DFT results

Measurements on Ti3GeC2 (P63/mmc) find a shear modulus of 142 GPa (300 K, ultrasonic pulse echo) and a Young's modulus of 340 GPa. r2SCAN meta-GGA predicts that 312 MAX phase Ti$_3$GeC$_2$ has an elastic shear modulus of 139 GPa and an E-modulus of 334 GPa.
r2SCAN+rVV10 gives As2 Se6 Sn1 Tl2 in P$\bar{3}$, no. 147 an elastic shear modulus of 15 GPa and an E-modulus of 38 GPa.
r2SCAN+rVV10 gives Mg2Cd2Te3Se in C2 an elastic shear modulus of 14 GPa and an E-modulus of 38 GPa.
r2SCAN meta-GGA predicts that Ge2 Ta1 Ti2 in P4/mbm, no. 127 has an elastic shear modulus of 98 GPa and an E-modulus of 244 GPa.
r2SCAN meta-GGA predicts that Mn3 Se6 Si2 in P$\bar{3}$1c, no. 163 has an elastic shear modulus of 28 GPa and an E-modulus of 70 GPa.
r2SCAN meta-GGA gives Ca2 F8 Zr1 in I$\bar{4}$2m, no. 121 an elastic shear modulus of 31 GPa and an E-modulus of 83 GPa.
r2SCAN meta-GGA gives Cr2 Ir1 in Fd$\bar{3}$m, no. 227 an elastic shear modulus of 155 GPa and an E-modulus of 398 GPa.
r2SCAN meta-GGA gives C3 Cr2 V2 in Cmcm, no. 63 an elastic shear modulus of 155 GPa and an E-modulus of 382 GPa.
r2SCAN+U predicts that Mg1 Mn1 Na2 O4 in P2/m, no. 10 has an elastic shear modulus of 88 GPa and an E-modulus of 213 GPa.
r2SCAN meta-GGA gives Fe7 Ni3 in P4/mmm, no. 123 an elastic shear modulus of 33 GPa and an E-modulus of 94 GPa.
r2SCAN+rVV10 gives calcium magnesium silicide in Pnma, no. 62 an elastic shear modulus of 45 GPa and an E-modulus of 106 GPa.
r2SCAN meta-GGA gives Ba1 Mn2 O11 Ru4 in C2/c, no. 15 an elastic shear modulus of 77 GPa and an E-modulus of 202 GPa.